{"compound": "CGe3Si", "space_group": "Imm2, no. 44", "method": "PET-OMAD-S (machine-learned potential)", "formation energy [eV/atom]": 0.40}
{"compound": "CaO (burnt lime)", "method": "CAM-B3LYP", "calculated band gap [eV]": 8.54, "experiment": "band gap = 7.0 eV"}
{"compound": "Y2AuCu3", "space_group": "P4mm, no. 99", "method": "GGA-PBEsol", "bulk modulus [GPa]": 98}
{"compound": "InAl2As2Sb", "space_group": "Cm", "method": "LDA", "formation energy [eV/atom]": -0.27}
{"compound": "Ni2Cd3", "space_group": "P-3m1, no. 164", "method": "HSE03", "volume [Å³/atom]": 17.6}
{"compound": "NaAlH4 (sodium tetrahydroaluminate)", "space_group": "Cmcm, no. 63", "method": "HSE", "calculated band gap [eV]": 6.03}
{"compound": "KH2I", "space_group": "Pmmn, no. 59", "method": "r²SCAN+D3(BJ)", "remark": "doubtful", "mean distance to the nearest neighbour [Å]": 2.082, "lattice constant a [Å]": 4.836, "lattice constant c [Å]": 9.197, "mean distance from the K site to its 6 nearest neighbours [Å]": 3.498}
{"compound": "CaP2N4", "space_group": "Cc, no. 9", "method": "r²SCAN", "hole mass (harmonic mean over directions) [m_e]": 1.236}
{"compound": "BaSrSb2O4Cl2", "space_group": "Amm2, no. 38", "method": "r²SCAN", "mean distance from Ba to its 4 nearest neighbours [Å]": 2.708}
{"compound": "zinc-blende cadmium monosulfide", "space_group": "F-43m, no. 216", "system": "+2.25% shear deformation between [001] and [110]", "method": "SCAN+rVV10", "energy relative to the unstrained cell [meV/atom]": 1.251, "shear stress [GPa]": 0.695}
{"compound": "BeZnSnPbAs4", "space_group": "I-4, no. 82", "method": "MACE-MPA-0 (machine-learned potential)", "elastic constant C44 [GPa]": 32.99, "highest zone-centre vibration of the computed cell [cm⁻¹]": 513.5, "energy of mixing from BeZnSn2As4 and BeZnPb2As4 in the I-4 structure [meV/atom]": -5.268, "Poisson's ratio (Hill average)": 0.315, "longitudinal speed of sound in a polycrystal [km/s]": 3.985, "transverse speed of sound in a polycrystal [km/s]": 2.070}
{"compound": "AlSBr", "space_group": "Pmn21, no. 31", "method": "BEEF-vdW", "remark": "without LO-TO splitting", "highest zone-center phonon frequency [cm-1]": 465}
{"compound": "Cd2SeTe", "space_group": "I-42d, no. 122", "method": "PET-OMAD-S (machine-learned potential)", "elastic constant C44 [GPa]": 20.00, "Poisson's ratio (Hill average)": 0.365, "longitudinal speed of sound in a polycrystal [km/s]": 3.307, "transverse speed of sound in a polycrystal [km/s]": 1.524, "elastic Debye temperature [K]": 162.7}
{"compound": "CsRbMg2Sb2", "space_group": "P4mm", "method": "GGA-PBEsol", "remark": "doubtful", "mean electronic relative permittivity": 7.944, "long-wavelength refractive index (mean over directions)": 2.818}
{"compound": "1T-niobium(IV) sulfide", "space_group": "P-3m1, no. 164", "method": "r²SCAN+D3(BJ)", "volume [Å³/atom]": 19.3}
{"compound": "ScPdIn5", "space_group": "P4/mmm, no. 123", "method": "r²SCAN+D3(BJ)-ATM", "formation energy [eV/atom]": -0.44}
{"compound": "BSi2As", "space_group": "I-42d, no. 122", "method": "Hartree-Fock", "volume [Å³/atom]": 16.8}
{"compound": "InGa5Sb6", "space_group": "P3m1, no. 156", "system": "ε_biax = -2% in the (10-10) plane", "method": "HSE12s", "calculated smallest direct gap [eV]": 0.283, "energy relative to the unstrained cell [meV/atom]": 9.182, "mean in-plane stress, positive in tension [GPa]": -2.571}
{"compound": "Ba2LaRuO6", "space_group": "P-1, no. 2", "method": "HSE", "remark": "not the ground state", "formation energy [eV/atom]": -2.46}
{"compound": "BaCu2SiSe2Te2", "space_group": "C2, no. 5", "method": "GGA-PBEsol", "lowest optical phonon at the zone centre (negative if imaginary) [cm⁻¹]": 37.09}
{"compound": "MgBe5S2Te4", "space_group": "P3m1, no. 156", "system": "uniaxial strain ∥ [0001]: +1.5%", "method": "r²SCAN", "lowest optical phonon at the zone centre (negative if imaginary) [cm⁻¹]": 33.75}
{"compound": "BaZrAsPO8", "space_group": "Cm, no. 8", "method": "MACE-MPA-0 (machine-learned potential)", "highest zone-centre vibration of the computed cell [cm⁻¹]": 1077}
{"compound": "CsCl-type iron monosilicide", "method": "GGA-PBEsol", "remark": "doubtful", "density of states within about 0.2 eV of the Fermi level [states/eV per atom]": 0.321}
{"compound": "BaSrLa2Pt8", "space_group": "Immm, no. 71", "method": "PET-MAD-S 1.6 (machine-learned potential)", "shear modulus (Hill average) [GPa]": 24.99, "Young's modulus (Hill average) [GPa]": 68.97, "Poisson's ratio (Hill average)": 0.380, "longitudinal speed of sound in a polycrystal [km/s]": 3.299, "transverse speed of sound in a polycrystal [km/s]": 1.453, "elastic Debye temperature [K]": 169.0}
{"compound": "Mg3Cd3Pt4Au2", "space_group": "I4/mmm", "method": "r²SCAN", "formation energy [eV/atom]": -0.57}
{"compound": "Sn2Si2CGe3", "space_group": "Amm2, no. 38", "system": "uniaxial strain ∥ [001]: -4.5%", "method": "r²SCAN", "lattice constant a [Å]": 3.920, "lattice constant b [Å]": 8.034, "lattice constant c [Å]": 10.76, "density [g/cm³]": 5.132, "mean distance to the nearest neighbour [Å]": 2.277, "shortest distance from Ge to its first shell of neighbours [Å]": 2.337}
{"compound": "Cs3TlF4", "space_group": "R3m, no. 160", "system": "ε_biax = -1% in the (0001) plane", "method": "GW (G0W0 from r²SCAN)", "calculated smallest direct gap [eV]": 7.267}
{"compound": "AlB2-type zirconium boride", "space_group": "P6/mmm, no. 191", "system": "+3% shear deformation between [0001] and [1-100]", "method": "optB86b-vdW", "density of states within about 0.2 eV of the Fermi level [states/eV per atom]": 0.109, "energy relative to the unstrained cell [meV/atom]": 7.268, "shear stress [GPa]": 7.618}
{"compound": "Ti3TaSn2", "space_group": "P-3m1", "method": "r²SCAN", "formation energy [eV/atom]": -0.33}
{"compound": "Nb5Bi", "space_group": "Cmmm, no. 65", "method": "WC", "volume [Å³/atom]": 18.8}
{"compound": "KCuH2", "space_group": "C2/m, no. 12", "system": "uniaxial strain ∥ [001]: +1%", "method": "HSE", "calculated smallest direct gap [eV]": 2.588}
{"compound": "Ca2PtO4", "space_group": "Pbam, no. 55", "method": "r²SCAN", "volume [Å³/atom]": 12.5}